Nb2WMoO8 in C2/m (+2.4% biaxial strain in the (100) plane) was studied in RPBE, where its magnetization M equals 0.08 μB/atom.
Experimentally, MnV2O4 (Fd-3m) has a saturation moment per atom of 0.3 μB (spinel). Within r2SCAN, spinel MnV$_{2}$O$_{4}$ is found to have a magnetization M of 0.14 μB/atom.
When unstrained Fe0.25Co0.25Ni0.25Pt0.25 (alloy, Fm-3m) is measured, the saturation moment per atom is 1.464 μB (magnetization isotherm at 50 K). Within WC, Co1 Fe1 Ni1 Pt1 in Pmmm, no. 47 ((001) in-plane biaxial strain of -0.75%) is found to have a magnetization M of 1.39 μB/atom.
Ni1 Pt6 Si1 in P4/mmm, no. 123 was studied in WC, where its magnetization M equals 0.00 μB/atom.
Mn1 Ni1 O6 Ti2 in R3, no. 146 was studied in r2SCAN (remark: not the ground state), where its magnetization M equals 0.70 μB/atom.
When unstrained Fe3RhN (Pm-3m) is measured, the saturation moment per atom is 1.66 μB (powder, saturation magnetisation). Within r2SCAN, antiperovskite Fe3RhN in Pm-3m (+0.5% biaxial strain in the (001) plane) is found to have a magnetization M of 1.92 μB/atom.
Co1 Mn1 Ni1 in P3m1, no. 156 ((0001) in-plane biaxial strain of +3%) was studied in WC, where its magnetization M equals 0.40 μB/atom.
Within HSE06, rutile CoF$_{2}$ (in the unit cell of MnF$_{2}$) is found to have a magnetization M of 0.00 μB/atom.
Within PBEsol, C2 Co1 Fe1 Lu2 in Pmmm, no. 47 ((100) in-plane biaxial strain of +2.4%) is found to have a magnetization M of 0.27 μB/atom.
Within PBEsol, B4 Co1 Fe2 Ni1 in Pm, no. 6 (+3.6% shear, axes [001] and [010]) is found to have a magnetization M of 0.14 μB/atom.
Mo2 O6 Rb1 in Fd$\bar{3}$m, no. 227 was studied in LDA, where its magnetization M equals 0.09 μB/atom.
Within PBEsol, Hf1 Mn1 O6 Sr2 in P4/mmm, no. 123 (remark: not the ground state) is found to have a magnetization M of 0.30 μB/atom.
Within PBE+U, Cs4Fe3HgF12 in R-3m is found to have a magnetization M of 0.60 μB/atom.
Within PBE, Co3 Ge1 Pd3 Si2 in P$\bar{6}$, no. 174 is found to have a magnetization M of 0.21 μB/atom.
Within r²SCAN+rVV10, Fe2 Se1 Te1 in P4mm, no. 99 (-3.6% (001) biaxial strain, out-of-plane dimension fixed) is found to have a magnetization M of 1.17 μB/atom.
Experimentally, MnCo2Ge (Fm-3m) has a saturation moment per atom of 1.27 μB (magnetisation measurement). full-Heusler MnCo$_{2}$Ge was studied in PBE, where its magnetization M equals 1.25 μB/atom.
Within PBEsol+U, I1 K1 Mg1 Ni1 O6 in P312, no. 149 ((0001) in-plane biaxial strain of +3.6%) is found to have a magnetization M of 0.20 μB/atom.
Within r²SCAN+rVV10, Fe8Co7Ni in P4/mmm (-3% biaxial strain in the (001) plane, other dimensions held) is found to have a magnetization M of 2.29 μB/atom.
When Ni (fcc, Fm-3m) is measured, the saturation moment per atom is 0.604 μB (0 K). Within PBE, Ni in Fm-3m (spins ferromagnetic) is found to have a magnetization M of 0.63 μB/atom.
Within r2SCAN, Cr1 H2 Sc1 in Pmmm, no. 47 (under uniaxial strain of +1% in the [001] direction) is found to have a magnetization M of 0.59 μB/atom.
Within PBE+D3(BJ), Se4 Sn1 V1 in P3m1, no. 156 ((0001) in-plane biaxial strain of -3%) is found to have a magnetization M of 0.18 μB/atom.
Within LDA, Mn1 Te2 Zn1 in Pmmm, no. 47 ((010) in-plane biaxial strain of +0.75%) is found to have a magnetization M of 0.00 μB/atom.
Sr2CdOsO6 in Fm-3m was studied in PBE, where its magnetization M equals 0.20 μB/atom.
Li1 Nb1 O4 V1 in P4$_{3}$22, no. 95 was studied in HSE03 (remark: not the ground state), where its magnetization M equals 0.43 μB/atom.